r2SCAN predicts that Zn₂Rb₂O₃ in P2₁/c has a calculated band gap of 2.02 eV.
HSE06 predicts that Ho2MgSe4 in Fd-3m (remark: 4f levels left out) has a calculated band gap of 2.14 eV.
GW (G0W0 from r2SCAN) gives SnZrBr₆ in R3̄ (start: r²SCAN) a calculated band gap of 3.00 eV.
When Pr4O4Se3 (Amm2) is measured, the band gap is 1.87 eV (diffuse reflectance). DD-r2SCANH gives Pr4O4Se3 in Amm2 (remark: 4f levels left out) a calculated band gap of 2.62 eV.
r2SCAN predicts that Li₃KSiO₄ in I4₁/a has a calculated band gap of 5.81 eV.
HSE06 predicts that Li₈O₁₀P₂ in C2/m has a calculated band gap of 5.89 eV.
HSE06 predicts that Ce4H(NH2)3N4 in Cm has a calculated band gap of 2.59 eV.
HSE06 gives ZnTiSb2O6 in R3 a calculated band gap of 3.40 eV.
r2SCAN predicts that gamma-BeLi₂SiO₄ has a calculated band gap of 6.58 eV.
r2SCAN gives NiDyGe₂ in Immm (remark: 4f levels left out) a calculated band gap of 0.00 eV.
HSE06 predicts that RhSmO₃ in Pnma (remark: 4f levels left out) has a calculated band gap of 2.40 eV.
DD-r2SCANH with spin-orbit coupling gives RbTlB₂F₈ in R3̄m a calculated band gap of 9.45 eV.
HSE06 predicts that V₂YK₃O₈ in P3̄m1 has a calculated band gap of 4.98 eV.
r2SCAN predicts that LaThB2C2 in C2/m has a calculated band gap of 0.00 eV.
HSE06 predicts that AgSe₃I in Pmna has a calculated band gap of 2.21 eV.
HSE06+D3 gives ScOI in R3̄m a calculated band gap of 2.17 eV.
r2SCAN gives TlRh₂Si in Pmmn a calculated band gap of 0.00 eV.
r2SCAN gives Cu₄BaS₃ in P4/mmm a calculated band gap of 0.37 eV.
As measured, Ga2HgS4 (phase not stated) has a band gap of 2.84 eV (direct). HSE06+D3 predicts that Ga₂HgS₄ in I4̄2m has a calculated band gap of 2.56 eV.
HSE06 predicts that NbO2I in Pnma has a calculated band gap of 1.67 eV.
HSE06 predicts that SrTl₂XeS₂ in P3m1 has a calculated band gap of 1.55 eV.
When NaGe3P3 (Pmc21) is measured, the band gap is 2.06 eV (powder, diffuse reflectance). HSE06 predicts that NaGe₃P₃ in Pmc2₁ has a calculated band gap of 1.80 eV.
Experimentally, MgSiO3 (enstatite, Pbca) has a band gap of 8.8 eV (300 K, normal-incidence specular reflectance). r2SCAN predicts that akimotoite (MgSiO₃) in R3̄ has a calculated band gap of 7.10 eV.
HSE06 gives Li2SiF6 in P42/mnm a calculated band gap of 10.82 eV.
r2SCAN predicts that ErNa₃Cl₆ in P3̄c1 (remark: 4f levels left out) has a calculated band gap of 6.07 eV.
HSE06 predicts that CeTe₂O₆ in P2₁/c has a calculated band gap of 2.73 eV.
r2SCAN gives PrRh3Ge7 in P-421m (remark: 4f levels left out) a calculated band gap of 0.00 eV.
r2SCAN predicts that Au₂Pt₃ in P3̄m1 has a calculated band gap of 0.00 eV.
HSE06 predicts that SnB₂O₅ in C2 has a calculated band gap of 5.35 eV.
r2SCAN+rVV10 gives HgPb₂O₂I₂ in C2/m a calculated band gap of 2.07 eV.
evGW0 predicts that Tl₂C₂O₅ in C2/c has a calculated band gap of 5.54 eV.
HSE06 gives Bi₂PtRb₄ in C2/m a calculated band gap of 0.05 eV.